Compound	Space group	Method	Remark	Volume [Å³ per atom]	experimental value
CdHgZn<sub>3</sub>S<sub>5</sub>	R3m	PET-OMAD-S (machine-learned potential)	-	21	-
In<sub>5</sub>P<sub>2</sub>AsSb<sub>2</sub>	Cm	PBEsol	-	29	-
Heusler FeCo2Ge	Fm-3m	PBEsol	-	11	-
CaMn2Pb2	I4/mmm	PET-OMat-S (machine-learned potential)	not the ground state	25	-
GeSnSi<sub>2</sub>O<sub>8</sub>	P2/m	r2SCAN	-	9	-
ZrSc<sub>3</sub>InGa	P3m1	PBE	-	22	-
alpha-LiBi	-	PET-OMat-S (machine-learned potential)	-	24	-
ordered Sn<sub>0.75</sub>Ge<sub>0.25</sub>Te	R3m	PET-OMat-S (machine-learned potential)	-	32	-
NaBiSSe	Pmn2<sub>1</sub>	SevenNet-0 (machine-learned potential)	-	25	-
PtFe	R-3m	EAM (force field)	-	13	PtFe (P4/mmm): volume = 13.70 Å³/atom (diffraction)
MgCd<sub>2</sub>S<sub>3</sub>	Pmn2<sub>1</sub>	r2SCAN	-	24	-
NaLiTi<sub>4</sub>O<sub>8</sub>	F-43m	PBEsol	-	11	-